{"formula": "B1 RbI", "experimental value": "bulk modulus = 10.532 GPa (isothermal)", "xc": "RPBE", "bulk elastic modulus [GPa]": 7}
{"formula": "ZrSiO4", "sg": "I41/amd", "experimental value": "shear modulus = 98.5 GPa (zircon, 293 K, resonant ultrasound spectroscopy), Young's modulus = 195 GPa (zircon, ceramic, 298 K, monolithic, average of four samples, flexure load-deflection), Poisson's ratio = 0.25 (zircon, 298 K), C11 = 423.7 GPa (ultrasonic pulse superposition and phase comparison), C12 = 69.2 GPa (zircon), C13 = 149.5 GPa (zircon, single crystal, set iii of three)", "xc": "optB86b-vdW", "aggregate shear modulus [GPa]": 101, "polycrystalline elastic modulus E [GPa]": 263, "Poisson coefficient ν in the isotropic approximation": 0.298, "elastic stiffness constant C11 [GPa]": 402, "elastic stiffness constant C12 [GPa]": 65.5, "elastic stiffness constant C13 [GPa]": 147}
{"formula": "diamond-cubic Ge", "sg": "Fd-3m", "experimental value": "longitudinal speed of sound = 5.18 km/s (293 K), transverse speed of sound = 3.1 km/s (293 K), Debye temperature = 374 K (pure)", "xc": "rVV10", "longitudinal sound speed cl [km/s]": 4.73, "speed of sound (shear) [km/s]": 2.89, "T_Debye [K]": 325}
{"formula": "vacancy-ordered double perovskite Cs2SnBr6", "sg": "Fm-3m", "case": "on the r2SCAN+rVV10 structure", "xc": "G₀W₀@HSE06", "computed Eg^dir [eV]": 3.82}
{"formula": "KY(TeO3)2", "sg": "Pnma", "experimental value": "a = 13.563, b = 5.991, c = 8.56 Å (298 K, diffraction, on the paper's own axes)", "xc": "MS2", "unit-cell edge length a [Å]": 13.563, "unit-cell edge length b [Å]": 6.006, "lattice constant c [Å]": 8.610}
{"formula": "M'-YTaO4", "sg": "P2/c", "experimental value": "band gap = 5.1 eV (powder, absorption edge and luminescence excitation)", "xc": "r²SCANh", "computed energy band gap [eV]": 5.5}
{"formula": "K2SO4", "sg": "Pnma", "experimental value": "shear modulus = 17.4 GPa, Young's modulus = 44.1 GPa, Poisson's ratio = 0.27", "xc": "LAK", "aggregate shear modulus [GPa]": 22.6, "polycrystalline elastic modulus E [GPa]": 57.5, "Poisson coefficient ν in the isotropic approximation": 0.271, "elastic stiffness constant C11 [GPa]": 76.8, "elastic stiffness constant C12 [GPa]": 27.4, "elastic stiffness constant C13 [GPa]": 26.1}
{"formula": "aluminum nitride (AlN)", "experimental value": "electronic permittivity = 4.6", "xc": "r²SCAN0", "high-frequency dielectric constant": 3.96}
{"formula": "zinc-blende GaAs", "sg": "F-43m", "experimental value": "longitudinal speed of sound = 5.24 km/s, transverse speed of sound = 3.35 km/s (300 K), Debye temperature = 344 K (cubic)", "xc": "GGA-PBEsol", "longitudinal sound speed cl [km/s]": 4.89, "speed of sound (shear) [km/s]": 2.85, "T_Debye [K]": 331}
{"formula": "NaCl-type YSb", "experimental value": "bulk modulus = 66 GPa (NaCl type)", "xc": "vdW-DF-cx", "bulk elastic modulus [GPa]": 66}
{"formula": "Na2Mg(CO3)2", "sg": "R-3", "xc": "vdW-DF2", "elastic stiffness constant C33 [GPa]": 101, "elastic stiffness constant C44 [GPa]": 21.7, "elastic stiffness constant C66 [GPa]": 62.9}
{"formula": "barium manganese arsenide (BaMn2As2)", "sg": "I4/mmm", "experimental value": "a = 4.169, c = 13.473 Å (tetragonal ThCr2Si2-type, single crystal, 293 K, single-crystal x-ray diffraction)", "xc": "HSEsol", "unit-cell edge length a [Å]": 4.164, "lattice constant c [Å]": 13.359}
{"formula": "barium iridium oxide (BaIrO3)", "sg": "Pm-3m", "xc": "LAK", "Ir spin moment [Bohr magnetons]": 0.42}
{"formula": "AgPd(IO3)3", "sg": "P-1", "xc": "rVV10", "computed energy band gap [eV]": 1.4}
{"formula": "Cs2CO3", "sg": "P21/c", "xc": "HSE06+D3", "computed energy band gap [eV]": 5.2}
{"formula": "Cd4P2I3", "sg": "Pbca", "xc": "MS2", "formation energy per atom [eV atom⁻¹]": -0.3}
{"formula": "hexagonal YMnO3", "sg": "P63cm", "xc": "r²SCAN+D4", "formation energy per atom [eV atom⁻¹]": -3.1}
{"formula": "tetragonal SrMoO4", "experimental value": "volume = 14.55 Å³/atom (diffraction)", "xc": "r2SCAN meta-GGA", "atomic volume [Å^3/atom]": 15}
{"formula": "C15 PrPt2", "experimental value": "a = 7.711 Å (MgCu2 type)", "xc": "revPBE", "unit-cell edge length a [Å]": 7.877}
{"formula": "enargite-type Cu3PS4", "experimental value": "volume = 17.52 Å³/atom (diffraction)", "xc": "BEEF-vdW", "atomic volume [Å^3/atom]": 18}
{"formula": "α-Sb5O7I", "experimental value": "volume = 19.20 Å³/atom (diffraction)", "xc": "rVV10", "atomic volume [Å^3/atom]": 20}
{"formula": "tetragonal WSi2", "sg": "I4/mmm", "experimental value": "a = 3.218, c = 7.896 Å (MoSi2 type)", "xc": "optB88-vdW", "unit-cell edge length a [Å]": 3.243, "lattice constant c [Å]": 7.882}
{"formula": "wurtzstannite Cu2CdGeS4", "experimental value": "band gap = 2.05 eV (orthorhombic wurtzite-like, quoted from earlier experiment)", "xc": "vdW-DF3-opt2", "computed energy band gap [eV]": 0.3}
{"formula": "β-CdP2", "sg": "P43212", "experimental value": "volume = 23.04 Å³/atom (diffraction)", "xc": "r²SCAN+D4", "atomic volume [Å^3/atom]": 23}